Computed values

Formula; Space group; System; Theory; Remark; Result; lab value
TaNbMo2; Fm-3m; -; r²SCAN; -; incompressibility 234 GPa; -
wurtzite cadmium(II) selenide; -; pressurized to 1 GPa; PBEsol; -; "lowest optical-branch frequency at the BZ center (negative for an imaginary mode) 26.74 1/cm; lattice thermal conductivity (κxx + κyy + κzz)/3 at 300 K 6.544 W/m·K; basal-plane (⊥ c) lattice thermal conductivity at T = 300 K 6.174 W/m·K; c-axis lattice thermal conductivity at 300 K 7.283 W/m·K; isotopically pure lattice thermal conductivity κ_pure at 300 K, averaged over x, y and z 6.733 W/m·K"; "CdSe (hexagonal, point group 6mm, P63mc) at ambient pressure: thermal conductivity 6.2 W/(m K) (single crystal, in the basal plane, 293 K), thermal conductivity 6.9 W/(m K) (single crystal, along c, 293 K); CdSe (wurtzite, P63mc) at ambient pressure: thermal conductivity 0.09 W/(cm K), or 9 W/(m K) (300 K)"
MoW₂; I4/mmm; -; r²SCAN; -; electron-phonon resistivity at 300 K 5.5 uOhm cm; -
β-lithium aluminide; Fd3̄m; pressurized to 15 GPa; r²SCAN; -; electron-phonon resistivity at 300 K 30.3 uOhm cm; LiAl (Fd-3m) at ambient pressure: resistivity 21 μΩ cm (295 K)
LaCsS₂; R3̄m; -; PET-OMAD-S (machine-learned potential); without LO-TO splitting; maximum zone-center phonon frequency (no LO-TO splitting) 221 1/cm; -
zinc-blende ZnSe; F4̄3m; pressurized to 1.5 GPa; B3PW91; -; theoretical smallest valence-to-conduction band gap at the same k-point 2.656 eV; ZnSe (F-43m) at ambient pressure: band gap 2.58 eV (298 K, direct)
CsCl-type RuSi; Pm-3m; -; PBEsol; -; "longitudinal wave speed cL in a polycrystal 7.158 km/s; polycrystalline shear wave velocity 3.780 km/s; Debye temperature from elastic constants 544.7 K"; -
delafossite silver indium oxide; R3̄m; +3.6% isotropic strain within the (0001) plane; AM05; doubtful: the gap is so narrow that the bands may be crossed or inverted; theoretical E_gap 0.14 eV; unstrained AgInO2 (R-3m): band gap 2.0 eV
LaIrSi3; I4mm; -1% biaxial strain in the (001) plane; PBE; -; average volume per atom 18.0 Å3/atom; unstrained LaIrSi3 (I4mm): volume 17.99 Å³/atom (diffraction)
rock-salt barium monotelluride; -; +2% isotropic strain within the (110) plane; LDA; doubtful; effective mass of electrons 0.34 m₀; -
GaBNP; P3m1; +3% biaxial strain in the (0001) plane, other dimensions held; PBE; -; theoretical smallest valence-to-conduction band gap at the same k-point 0.338 eV; -
sodium azide; R3̄m; pressurized to 5 GPa; PBE0@PBE; -; theoretical smallest valence-to-conduction band gap at the same k-point 6.404 eV; -
diplatinum silicide; I4/mmm; -; PBEsol; -; "lattice parameter a 3.930 angstrom; c-axis length 5.940 angstrom; mass density 15.14 g/cm³; avg. NN distance rNN 2.463 angstrom; shortest Pt–neighbor distance in the first coordination shell 2.463 angstrom; distance from Pt to its farthest first-shell neighbor 2.970 angstrom"; a = 3.93, c = 5.92 Å (ZrH2 type), density 16.268 g/cm³ (X-ray)
AgCa₃; Pm3̄m; -; PBEsol; -; "mass density 3.105 g/cm³; avg. NN distance rNN 3.507 angstrom; lattice parameter a 4.959 angstrom; avg. distance from Ca to its 12 NNs 3.507 angstrom; avg. distance from Ag to its 12 NNs 3.507 angstrom"; -
niningerite (magnesium monosulfide); -; -; PET-MAD-S 1.6 (machine-learned potential); -; average volume per atom 17.6 Å3/atom; volume 17.61 Å³/atom (diffraction)
fcc elemental lithium; -; -; r²SCAN+rVV10; -; "D(E) averaged from about 0.2 eV below to about 0.2 eV above EF 0.460 states/eV per atom; mean Fermi velocity ⟨vF⟩ 8.638 10⁵ m/s"; -
Sc₂SN; P4/mmm; -; PBEsol; doubtful; D(E) averaged from about 0.4 eV below to about 0.4 eV above EF 0.269 states/eV per atom; -
cubic zinc monosulfide; -; -; PBEsol; -; incompressibility 78 GPa; bulk modulus 77.1 GPa (sphalerite, 298 K, adiabatic)
HgCsBr₃; Pm3̄m; -; SCAN; -; average volume per atom 34.9 Å3/atom; volume 38.42 Å³/atom (diffraction)
rutile MgF2; P42/mnm; at 4 GPa; PET-OMat-S (machine-learned potential); -; average volume per atom 10.9 Å3/atom; MgF2 (P42/mnm) at ambient pressure: volume 10.88 Å³/atom (diffraction)
TaSiC₂; P6̄m2; -; PBEsol; -; ρλ product along [001] 8.367 10⁻¹⁶ Ω m²; -
lithium iodide; Pm3̄m; -; PBE+D3(BJ); -; theoretical E_gap 2.29 eV; LiI (Fm-3m): band gap 6.4 eV
Ga₂Y; P6/mmm; +3.6% isotropic strain within the (0001) plane; PBEsol; -; theoretical E_gap 0.00 eV; unstrained Ga2Y (C32, P6/mmm): band gap 0 eV (a metal, no gap)
CdCl2; R-3m; +2.4% uniaxial strain along [11-20], other dimensions held; HSE06@PBE; -; theoretical E_gap 4.64 eV; unstrained CdCl2 (R-3m): band gap 6.4 eV (single crystal, near-normal-incidence reflectance)
KO₃Br; R3m; -; SevenNet-0 (machine-learned potential); -; average volume per atom 18.5 Å3/atom; volume 16.95 Å³/atom (diffraction)
GaBP₂; P3m1; -; PBEsol; without LO-TO splitting; maximum zone-center phonon frequency (no LO-TO splitting) 707 1/cm; -
Al₂CuNi; R3m; -; TPSS; -; D(E) averaged from about 0.2 eV below to about 0.2 eV above EF 0.452 states/eV per atom; -
TlV₂S₂; I4/mmm; -; PET-OMAD-S (machine-learned potential); -; lowest optical-branch frequency at the BZ center (negative for an imaginary mode) 41.21 1/cm; -
ZrMoC2; P-6m2; -; PW91; -; average volume per atom 11.5 Å3/atom; -
MgCa₃Ge₂; Pn3̄m; -; PBEsol; -; enthalpy of formation -0.50 eV atom⁻¹; -
Mo₂TiTa; Cmm2; -; PBEsol; -; "lowest optical-branch frequency at the BZ center (negative for an imaginary mode) 90.39 1/cm; electron-phonon coupling strength λ 0.878; electronic mean free path at T = 300 K 3.825 nm"; -
RuFeNb₂Sb₂; P4̄m2; -; PET-OMAD-S (machine-learned potential); -; "polycrystalline shear wave velocity 2.760 km/s; Debye temperature from elastic constants 350.7 K"; -